With GGA-PBE, we obtain for KGdRu4Ge4 (space group P4/mmm) a volume of 19.8 Å³ per atom.

Calculations on Cl6NaNiW (space group P2221) with r2SCAN+U+rVV10 yield a volume of 23.9 Å³ per atom.

Calculations on Li2CrHO2 (space group Imm2) with r²SCAN yield a volume of 8.2 Å³ per atom.

With r2SCAN+U, we obtain for NiF3 (nickel(III) fluoride) (space group R-3) a volume of 10.7 Å³ per atom.

Calculations on CrCuF6 (space group R32) with r2SCAN+U yield a volume of 11.2 Å³ per atom.

With GGA-PBE, we obtain for FeH6LiY (space group F-43m) a volume of 8.1 Å³ per atom.

With r2SCAN+U, we obtain for CsMnO4V (space group F-43m) a volume of 22.3 Å³ per atom.

Calculations on HLiLu2O4 (space group Pm) with PBE0 yield a volume of 10.7 Å³ per atom.

With r2SCAN+rVV10, we obtain for RbCN (space group Imm2) a volume of 25.5 Å³ per atom.

With r²SCAN, we obtain for Cs3F12Rb3Y2 (space group R3) a volume of 24.4 Å³ per atom.

Calculations on 3R-AgO2Rh with r²SCAN yield a volume of 12.8 Å³ per atom.

Calculations on AsBaK (space group P4/nmm) with r2SCAN+rVV10 yield a volume of 34.5 Å³ per atom.

With GGA-PBE, we obtain for AlGeW8 (space group Cmmm) a volume of 15.9 Å³ per atom.

Calculations on CsTaF6 (space group P3m1) with PBE0 yield a volume of 23.9 Å³ per atom.

Calculations on Al2Pt2Rh (space group P4/mmm) with r²SCAN yield a volume of 14.1 Å³ per atom.

With r²SCAN, we obtain for EuGe2 (europium digermanide) (space group P-3m1) a volume of 23.8 Å³ per atom.

With r²SCAN, we obtain for YMg2Si2 (space group P4/mmm) a volume of 20.1 Å³ per atom.

With GGA-PBE, we obtain for Fe2(PO4)F3 (space group P21) a volume of 19.1 Å³ per atom.

With r2SCAN+rVV10, we obtain for Br2Ca2S (space group P63/mmc) a volume of 28.1 Å³ per atom.

As measured, Nb (Im-3m) has a volume of 18.07 Å³/atom (diffraction). Calculations on Nb (columbium) (space group Im-3m) with GGA-PBE yield a volume of 18.1 Å³ per atom.

With r2SCANh, we obtain for CuDy3Se7Si (space group P63) a volume of 22.9 Å³ per atom.

With r²SCAN, we obtain for ScFeRhGe (space group F-43m) a volume of 14.5 Å³ per atom.

Calculations on double perovskite Ca2FeO6Re with r2SCAN+U yield a volume of 11.7 Å³ per atom.

Calculations on Co4GaMn2Sb (space group P4/mmm) with r²SCAN yield a volume of 12.3 Å³ per atom.